DFT results

hexagonal Gd2O2S(11-20), film thickness 3.8 Å
functional: HSE03
computed band gap: 3.39 eV
lab value: bulk Gd2O2S (P-3m1): optical gap = 4.6 eV (roughly, at an unstated temperature)

AuRbC2(110) (P4/mmm), film thickness 15.8 Å
functional: SCAN
remark: doubtful: it includes the strain energy of another functional's geometry
surface formation energy: 0.16 J m⁻²